Simulation summary

Compound & Symmetry & Case & Theory & Result & measured \\
\hline
Hg5CsCl11 & C2/m, monoclinic & - & HSE06 & calculated least direct gap 4.18 eV; calculated band gap with spin-orbit coupling 3.90 eV & - \\
CaCs2Te2 & Ibam, orthorhombic & - & HSE06 & calculated least direct gap 3.25 eV; calculated band gap with spin-orbit coupling 2.85 eV; density 3.66 g/cm³; energy above competing phases 28 meV/atom & - \\
β-B2O3 & Cmc21 & - & r²SCAN & calculated least direct gap 9.66 eV & - \\
CdYCaNaF8 & I-4m2, tetragonal & - & HSE06 & calculated least direct gap 7.55 eV & - \\
Cd4HgS5 & P63mc, hexagonal & no spin & r²SCAN & calculated least direct gap 1.02 eV & - \\
Tl3GeF7 & P4/mbm, tetragonal & - & HSE06 & calculated least direct gap 4.67 eV; calculated band gap with spin-orbit coupling 4.44 eV & - \\
lanthanum gallium silicate & P3, trigonal & - & HSE06 & calculated least direct gap 5.54 eV & - \\
Ag2ZnSiSe4 & Pc & - & HSE06 & calculated least direct gap 2.07 eV; density 5.29 g/cm³; energy above competing phases -5 meV/atom & - \\
NaBiO2 & C2/c & - & HSE06 & calculated least direct gap 2.19 eV; density 6.92 g/cm³; energy above competing phases -5 meV/atom & - \\
LiKF2 & P4/nmm, tetragonal & - & HSE06 & calculated least direct gap 9.28 eV & - \\
hexagonal gallium(II) telluride & P63/mmc, hexagonal & - & HSE06+D3 & calculated least direct gap 1.46 eV; calculated band gap with spin-orbit coupling 0.47 eV; density 5.69 g/cm³; energy above competing phases 7 meV/atom & GaTe (P63/mmc): smallest direct gap = 1.45 eV (film, optical transmission); GaTe (monoclinic, C2/m): density = 5.44 g/cm³ \\
Zn4Se3S & R3m, rhombohedral & - & HSE06 & calculated least direct gap 2.52 eV; calculated band gap with spin-orbit coupling 2.39 eV & - \\
NbCu3Se2S2 & Cmm2, orthorhombic & - & HSE06+D3 & calculated least direct gap 2.83 eV; calculated band gap with spin-orbit coupling 2.27 eV; density 5.09 g/cm³; energy above competing phases 15 meV/atom & - \\
cubic tricalcium dinitride & - & - & HSE06 & calculated least direct gap 2.10 eV & band gap = 1.55 eV (α, anti-bixbyite) \\
O3-sodium cobalt oxide & - & - & HSE06 & calculated least direct gap 4.23 eV & - \\
CrSi23O48 & P1, triclinic & - & HSE06 & calculated least direct gap 4.19 eV & - \\